First-principles data

Compound; Space group; Case; Theory; Remark; Highest-frequency Γ mode without LO–TO splitting [cm⁻¹]; experiment
h-BN; P63/mmc; +1.5% shear strain between [0001] and [1-100]; rVV10; "doubtful: the differences between the cells may be largely numerical noise or rounding; without LO-TO splitting"; 1325; unstrained BN (hexagonal, AA' stacking, P63/mmc): highest zone-centre phonon = 1366 cm⁻¹ (Raman spectroscopy)
manganese aluminum; Pm-3m; (110)-plane biaxial strain: -1.6%; HSE06; without LO-TO splitting; 306; -
InGa3P2As2; P3m1; 4 GPa; r²SCAN; without LO-TO splitting; 392; -
SrZnInSi2; Imm2; -; HSE06; without LO-TO splitting; 331; -
Sn2Pb2CGe3; Pmm2; -; LDA; without LO-TO splitting; 427; -
SiGe; P6_3mc; (10-10)-plane biaxial strain: +1%; PBEsol; without LO-TO splitting; 401; Si0.5Ge0.5 (diamond-type random alloy, Fd-3m): highest zone-centre phonon = 490 cm⁻¹ (film, 300 K, Raman scattering)
Ti3Pt4; I4/mmm; -1.6% uniaxial strain along [100]; PET-MAD-S 1.6 (machine-learned potential); without LO-TO splitting; 249; -
B2 TiCu; Pm-3m; -; PBEsol; without LO-TO splitting; 210; -
Rb2YbCl4; I4/mmm; -; r²SCAN; without LO-TO splitting; 264; -
Heusler Co2MnGa; -; uniaxial strain ∥ [110]: +1.6%; HSE12; "doubtful; without LO-TO splitting"; 251; Co2MnGa (Fm-3m): highest zone-centre phonon = 260 cm⁻¹ (film, room-temperature infrared reflectance and transmittance)
VW2CN2; C2; 15 GPa; PET-OMAD-S (machine-learned potential); without LO-TO splitting; 775; -
Ir4NiSi2; R-3m; (0001)-plane biaxial strain: +4.5%; PET-OMAD-S (machine-learned potential); without LO-TO splitting; 399; -
CaHg; Cmcm; -; r²SCAN; without LO-TO splitting; 166; -
Na2ScCl5; P4/mmm; -; WC; without LO-TO splitting; 383; -
HgBeZn2S2Se2; P2; -; HSE06; without LO-TO splitting; 468; -
MgMo2Si2; P4/mbm; -; HSE06; without LO-TO splitting; 548; -